GaAl2SbAs2 [P3m1]; PET-OMAD-S (machine-learned potential); elastic constant C44: 29.31 GPa
Sn3PtS7Se [R3m]; PET-OMAD-S (machine-learned potential); elastic constant C44: 23.90 GPa; Poisson's ratio (Hill average): 0.244; longitudinal speed of sound in a polycrystal: 3.638 km/s; transverse speed of sound in a polycrystal: 2.116 km/s; elastic Debye temperature: 246.4 K
Cu2NCl [P3m1]; PET-OMat-S (machine-learned potential); elastic constant C44: 12.37 GPa; Poisson's ratio (Hill average): 0.342; longitudinal speed of sound in a polycrystal: 4.211 km/s; transverse speed of sound in a polycrystal: 2.063 km/s; elastic Debye temperature: 280.6 K
Ti5MoAl10 [P4mm]; PET-OMat-S (machine-learned potential); elastic constant C44: 92.27 GPa; Poisson's ratio (Hill average): 0.245; longitudinal speed of sound in a polycrystal: 7.169 km/s; transverse speed of sound in a polycrystal: 4.167 km/s; elastic Debye temperature: 548.1 K
HgZn4Te5 [I-4]; Stillinger-Weber (force field); elastic constant C44: 21.86 GPa; Poisson's ratio (Hill average): 0.334; longitudinal speed of sound in a polycrystal: 3.491 km/s; transverse speed of sound in a polycrystal: 1.744 km/s; elastic Debye temperature: 188.8 K
fcc Ru; PBE; elastic constant C44: 241.5 GPa; Poisson's ratio (Hill average): 0.252; longitudinal speed of sound in a polycrystal: 6.737 km/s; transverse speed of sound in a polycrystal: 3.881 km/s; elastic Debye temperature: 534.7 K [measured: Ru (P63/mmc): longitudinal speed of sound = 6.78 km/s (single crystal, 295 K); Ru (hcp, P63/mmc): Poisson's ratio = 0.25, transverse speed of sound = 3740 m/s; Ru (hexagonal, P63/mmc): Debye temperature = 600 K]
B2 CdAg, on the lattice of MgAg; vdW-DF-C09; elastic constant C44: 73.98 GPa; Poisson's ratio (Hill average): 0.382
Ta-V-Os compound Ta2VOs [Fm-3m]; PBE; elastic constant C44: 86.43 GPa; Poisson's ratio (Hill average): 0.325; longitudinal speed of sound in a polycrystal: 4.899 km/s; transverse speed of sound in a polycrystal: 2.493 km/s; elastic Debye temperature: 331.0 K
HfMoN2F2 [P-4m2]; PBEsol; elastic constant C44: 50.82 GPa; largest spin moment on one atom: 1.597 μB; Poisson's ratio (Hill average): 0.338; longitudinal speed of sound in a polycrystal: 6.312 km/s; transverse speed of sound in a polycrystal: 3.124 km/s; elastic Debye temperature: 472.7 K
SiSn [P63/mmc]; SevenNet-l3i5 (machine-learned potential); elastic constant C44: 30.13 GPa; Poisson's ratio (Hill average): 0.386; longitudinal speed of sound in a polycrystal: 3.555 km/s; transverse speed of sound in a polycrystal: 1.534 km/s; elastic Debye temperature: 181.2 K
CdZnSe2 (cadmium zinc selenide) [P3m1]; PET-OMAD-S (machine-learned potential); elastic constant C44: 17.44 GPa; Poisson's ratio (Hill average): 0.341; longitudinal speed of sound in a polycrystal: 3.840 km/s; transverse speed of sound in a polycrystal: 1.887 km/s; elastic Debye temperature: 215.2 K
hexagonal WO3 [P6/mmm]; r2SCAN; elastic constant C44: 64.20 GPa; Poisson's ratio (Hill average): 0.242; longitudinal speed of sound in a polycrystal: 7.456 km/s; transverse speed of sound in a polycrystal: 4.352 km/s; elastic Debye temperature: 583.1 K [measured: WO3 (phase not stated): Debye temperature = 380 K (1 to 55 K, calorimetric, heat capacity)]
4H-Ag; EAM (force field); elastic constant C44: 23.44 GPa
AlAsO4 [I-4]; MACE-MPA-0 (machine-learned potential); elastic constant C44: 14.83 GPa; Poisson's ratio (Hill average): 0.180; longitudinal speed of sound in a polycrystal: 4.160 km/s; transverse speed of sound in a polycrystal: 2.598 km/s; elastic Debye temperature: 327.6 K
SnSi3C2Ge2 [P3m1]; MACE-MPA-0 (machine-learned potential); elastic constant C44: 2.89 GPa
NaAg4Sb2 [R-3m]; PET-OMAD-S (machine-learned potential); elastic constant C44: 9.63 GPa; Poisson's ratio (Hill average): 0.358; longitudinal speed of sound in a polycrystal: 2.849 km/s; transverse speed of sound in a polycrystal: 1.340 km/s; elastic Debye temperature: 160.4 K
rock-salt InP [Fm-3m]; r2SCAN; elastic constant C44: 33.73 GPa; Poisson's ratio (Hill average): 0.291; longitudinal speed of sound in a polycrystal: 4.890 km/s; transverse speed of sound in a polycrystal: 2.655 km/s; elastic Debye temperature: 320.9 K [measured: InP (F-43m): Poisson's ratio = 0.36, transverse speed of sound = 3.1 km/s; InP (zincblende, F-43m): longitudinal speed of sound = 5.13 km/s (300 K), Debye temperature = 321 K (300 K)]
nevskite (BiSe) [P-3m1]; GFN1-xTB (tight binding); elastic constant C44: 24.90 GPa; Poisson's ratio (Hill average): 0.353
Ni-Sn-Bi compound Ni3SnBi [P-6m2]; MACE-MPA-0 (machine-learned potential); elastic constant C44: 37.85 GPa; Poisson's ratio (Hill average): 0.323; longitudinal speed of sound in a polycrystal: 4.051 km/s; transverse speed of sound in a polycrystal: 2.069 km/s; elastic Debye temperature: 269.4 K
Zn4S2SeTe [R3m]; PET-OMAD-S (machine-learned potential); elastic constant C44: 24.88 GPa
Cd6STe5 [P-4m2]; PET-MAD-S 1.6 (machine-learned potential); elastic constant C44: 19.03 GPa; Poisson's ratio (Hill average): 0.350; longitudinal speed of sound in a polycrystal: 3.243 km/s; transverse speed of sound in a polycrystal: 1.556 km/s; elastic Debye temperature: 161.8 K
PtCuAl2 [P4/mmm]; PET-OMat-S (machine-learned potential); elastic constant C44: 78.30 GPa; Poisson's ratio (Hill average): 0.392
TiCu2Al [P4/mmm]; MACE-MPA-0 (machine-learned potential) (remark: doubtful: it relaxed to a cell whose proportions differ from the given one's by over 8%); elastic constant C44: 74.44 GPa; Poisson's ratio (Hill average): 0.296; longitudinal speed of sound in a polycrystal: 5.693 km/s; transverse speed of sound in a polycrystal: 3.066 km/s; elastic Debye temperature: 421.6 K
Hg2STe [P3m1]; Stillinger-Weber (force field); elastic constant C44: 16.16 GPa; Poisson's ratio (Hill average): 0.357; longitudinal speed of sound in a polycrystal: 2.994 km/s; transverse speed of sound in a polycrystal: 1.413 km/s; elastic Debye temperature: 154.1 K
LuCo2GeSi [I4mm]; MACE-MPA-0 (machine-learned potential); elastic constant C44: 79.79 GPa
tetragonal La2CoO4 [I4/mmm]; CHGNet 0.3.0 (machine-learned potential); elastic constant C44: 22.59 GPa; Poisson's ratio (Hill average): 0.352; longitudinal speed of sound in a polycrystal: 4.873 km/s; transverse speed of sound in a polycrystal: 2.328 km/s; elastic Debye temperature: 318.8 K
TaNbVN3 (tantalum niobium vanadium nitride) [P-6]; PET-MAD-S 1.6 (machine-learned potential); elastic constant C44: 160.3 GPa; Poisson's ratio (Hill average): 0.249; longitudinal speed of sound in a polycrystal: 7.079 km/s; transverse speed of sound in a polycrystal: 4.091 km/s; elastic Debye temperature: 612.5 K
In2S3 [R-3m], on the lattice of Sb2S3; SevenNet-l3i5+D3(BJ) (machine-learned potential); elastic constant C44: 8.04 GPa; Poisson's ratio (Hill average): 0.293
Mg2SnPF3 [P4/mmm]; SevenNet-l3i5 (machine-learned potential); elastic constant C44: 18.29 GPa
NbSi5C6 [P3m1]; PET-OMat-S (machine-learned potential); elastic constant C44: 67.01 GPa; Poisson's ratio (Hill average): 0.258; longitudinal speed of sound in a polycrystal: 9.639 km/s; transverse speed of sound in a polycrystal: 5.505 km/s; elastic Debye temperature: 815.8 K
BaSrTi2O6 [P4/mmm]; rigid-ion Morse (force field); elastic constant C44: 126.5 GPa; Poisson's ratio (Hill average): 0.268; longitudinal speed of sound in a polycrystal: 7.175 km/s; transverse speed of sound in a polycrystal: 4.038 km/s; elastic Debye temperature: 577.1 K
LaS (lanthanum sulfide) [Fm-3m], on the lattice of LaSe; r2SCAN; elastic constant C44: 25.20 GPa; Poisson's ratio (Hill average): 0.220; longitudinal speed of sound in a polycrystal: 4.314 km/s; transverse speed of sound in a polycrystal: 2.586 km/s; elastic Debye temperature: 279.1 K [measured: unstrained LaS (NaCl type, Fm-3m): Debye temperature = 276 K (calorimetric, from specific heat at helium temperatures)]